First-principles data

Ca2Au3ZnSn4 in No. 115 / r2SCAN / mean Bader basin volume (Ca): 15.6 Å³ / mean Bader basin volume (Au): 28.9 Å³ / mean Bader basin volume (Zn): 17.6 Å³ / mean Bader basin volume (Sn): 25.2 Å³
wurtsalt ZnZrN2 / r²SCAN shifted to the HSE06 gap / refractive index at 589 nm (across c): 2.89 / refractive index at 589 nm (along c): 2.67
La3Au2In9 in No. 71 / r2SCAN / resistivity times mean free path along worst axis: 35.2 ×10⁻¹⁶ Ω m²
La6Ru2IrAu in No. 146 / r2SCAN / calculated band gap with spin-orbit coupling: 0.00 eV
calcium iridate in No. 182 / r2SCAN / magnetic moment: 0.10 μB per atom; vs measured: CaIrO3 (Cmcm): saturation moment per atom = 0.008 μB (polycrystal, 5 K, SQUID magnetometry)
Rb2PuBr4F2 in No. 12 / r²SCAN+rVV10 / nearest neighbours (Pu–F): 2.08 Å / nearest neighbours (Pu–Br): 2.79 Å / nearest neighbours (Rb–F): 2.88 Å
KOsONCl5 in No. 11 / r²SCAN+rVV10 / hole mass (along b): 2.4 m_e / hole mass (at 4° from a): 9.1 m_e
Mn3SnO6 in No. 7 / r²SCAN+U / elastic constant (C11): 278 GPa / elastic constant (C12): 120 GPa / elastic constant (C13): 95.4 GPa / elastic constant (C22): 358 GPa / elastic constant (C23): 104 GPa / elastic constant (C33): 163 GPa